DFT results

PBEsol predicts that Ga3Al2P3N2 [R3m] has an average volume per atom of 16 Å^3/atom.
HSE06 predicts that InGa₄AsSb₄ [R3m, #160] has an average volume per atom of 29 Å^3/atom.
r²SCAN+rVV10 gives Be₃Zn₂Te₅ [R3m, #160] an average volume per atom of 25 Å^3/atom.
PBEsol gives ruthenium diboride (RuB₂) [Pmmn, #59] (+0.5% biaxial strain in the (100) plane) an average volume per atom of 9 Å^3/atom. When unstrained RuB2 (Pmmn) is measured, the volume is 8.97 Å³/atom (diffraction).
MACE-MPA-0 (machine-learned potential) gives Zr₃ScAg₄ [I4mm, #107] an average volume per atom of 20 Å^3/atom.
PBEsol gives magnesium metasilicate post-perovskite (+2% uniaxial strain along [010]) an average volume per atom of 8 Å^3/atom. When unstrained MgSiO3 (Pbca) is measured, the volume is 10.43 Å³/atom (diffraction).
WC gives MgScNO [P4/mmm] (-1.2% uniaxial strain along [001]) an average volume per atom of 11 Å^3/atom.
WC gives TiAuIn [F-43m, #216] (+3% biaxial strain in the (001) plane) an average volume per atom of 21 Å^3/atom.
HSE12s gives MgIn2Sc3Cu6 [Immm] an average volume per atom of 17 Å^3/atom.
r2SCAN gives MgCd3S4 [P-43m] (-1.6% biaxial strain in the (001) plane) an average volume per atom of 24 Å^3/atom.
r²SCAN+D4 predicts that Ga₂AlBP₄ [Amm2, #38] has an average volume per atom of 18 Å^3/atom.
PBEsol predicts that MgGeN2 [R3m] (+1% biaxial strain in the (10-10) plane) has an average volume per atom of 12 Å^3/atom.